AlBi2FeO6 (C2/m) by DFT-PBEsol → computed bandgap energy 0.00 eV
hexagonal GaS, +1.5% uniaxial strain along [1-100] by GW (G0W0@PBE) → computed bandgap energy 2.25 eV [observed: unstrained GaS (P63/mmc): band gap 2.5 eV]
Ga3AlP4 (Amm2, #38), +1.5% biaxial strain in the (001) plane, other dimensions held by GW (G0W0@PBE) → computed bandgap energy 2.06 eV
NaWOH3 (P-1, #2) by DFT-HSE06 → computed bandgap energy 0.00 eV
TlAsF6 (R-3, #148), on the lattice of KAsF6 by DFT-r2SCAN → computed bandgap energy 5.05 eV
VWO5 (I4mm), on the lattice of HfWO5 by PW91 → computed bandgap energy 0.00 eV
HfTiN2 (R3m, #160) by DFT-r2SCAN → computed bandgap energy 0.00 eV
HfB2 (P6/mmm, #191), on the lattice of AlB2 by DFT (LDA) → computed bandgap energy 0.00 eV [observed: unstrained HfB2 (phase not stated): band gap 0 eV (metallic, no gap)]
Ru2GeSi (P21, #4) by DFT-r2SCAN → computed bandgap energy 0.19 eV [observed: RuSi0.5Ge0.5 (alloy, P213): band gap 0.2 eV (electrical transport)]
TiV2NbO8 (Cmmm, #65) by RPBE → computed bandgap energy 0.00 eV
WS3 (P4/ncc), at 1.5 GPa by DFT-HSE06 → computed bandgap energy 1.23 eV
Ga8Se7S (P3m1, #156), -3.6% biaxial strain in the (0001) plane, other dimensions held by HSE06@PBE → computed bandgap energy 1.85 eV
PtNiGeSi (Pm, #6), at 2.5 GPa by DFT (LDA) → computed bandgap energy 0.00 eV
ZrSi5N8 (Pm, #6) by AM05 → computed bandgap energy 2.46 eV
HgZnPt2F12 (P-1, #2) by PBEsol0 → computed bandgap energy 4.48 eV
TiGa3 (Pm-3m, #221), on the lattice of ScGa3 by DFT-PBEsol → computed bandgap energy 0.00 eV [observed: unstrained TiGa3 (tetragonal, I4/mmm): band gap 0 eV (a metal, no gap)]
AlB2N3 (Fmm2, #42) by DFT-r2SCAN → computed bandgap energy 2.71 eV
Li2TaNbO6 (R-3, #148), +2.4% uniaxial strain along [1-100] by HSE06@PBE → computed bandgap energy 4.67 eV
GaAlSb2 (P3m1, #156), -1.5% biaxial strain in the (10-10) plane, other dimensions held by DFT-PBEsol → computed bandgap energy 0.43 eV
HfSiO4 (C2/c) by HSE06@PBE → computed bandgap energy 6.07 eV [observed: HfSiO4 (amorphous): band gap 6.0 eV]
MgO (Fm-3m) by PBE+D3(BJ) → computed bandgap energy 4.38 eV [observed: band gap 7.8 eV (magnesia)]
ThSb (Pm-3m, #221) by DFT-r2SCAN → computed bandgap energy 0.00 eV
CsCl-type CsBr (Pm-3m), at 1.5 GPa by GW (G0W0@LDA) → computed bandgap energy 6.74 eV [observed: CsBr (CsCl type, Pm-3m) at ambient pressure: band gap 7.3 eV (mostly low-temperature values)]
PbSi5C6 (P31m, #157) by PBE0@PBE → computed bandgap energy 3.74 eV
PdPtGe (Amm2, #38) by LAK → computed bandgap energy 0.00 eV
PbSi2C3 (P3m1) by optB88-vdW → computed bandgap energy 0.51 eV
InTe (R3m, #160), at 1.5 GPa by HSE06@PBE (remark: doubtful: the step to a band edge, which was taken from another method's bands, may not hold here) → computed bandgap energy 0.54 eV [observed: InTe (I4/mcm) at ambient pressure: band gap 0.22 eV (polycrystal, optical absorption)]
MgZn2O3 (Imm2, #44), +2.4% uniaxial strain along [001] by DFT (LDA) → computed bandgap energy 1.41 eV [observed: MgZn2O3 (alloy, P63mc): band gap 3.99 eV (film, optical transmission)]
Sc5Al3N8 (R-3m, #166) by PBE0 → computed bandgap energy 2.17 eV
Cu2PN2Br (P-6m2), on the lattice of Cu2VN2Br by DFT-PBEsol → computed bandgap energy 0.00 eV
GaSb3N4 (P-43m, #215) by DFT-HSE06 → computed bandgap energy 0.00 eV
In2Bi (Fd-3m, #227) by DFT-PBE → computed bandgap energy 0.00 eV